First-principles data

A H interstitial (H_{i}) in LiGaZrSn2Ta2O13 [C2221, #20] was studied in the study of a defect (r2SCAN, against HSE06's band edges), where its E_f(defect) at EF = (EV + EC)/2 for the most favorable chemical potentials equals -0.88 eV.
beryllium sulphide (011) [Pc, #7] was studied in r2SCAN, where its surface energy equals 0.69 J m⁻².
When InGa4N5 (alloy, P63mc) is measured, the band gap is 2.66 eV (film, 45 nm, band-edge photoluminescence peak). InGa4N5 [P3m1, #156] was studied in r2SCAN, where its computed lowest direct bandgap equals 0.64 eV.
Within r2SCAN, PmScO3 [Pnma, #62] is found to have a formation enthalpy of -3.83 eV/atom.